First-principles data

LaYbSe$_{2}$S [Cmc2$_{1}$] by HSE06 hybrid DFT → volume 25.7 Å³/atom
Sr2Bi2O2Se3 [C2/m] by MACE-MPA-0 (machine-learned potential) → volume 25.5 Å³/atom [lab value: Sr2Bi2O2Se3 (P21/c): volume 24.33 Å³/atom (295 K, diffraction)]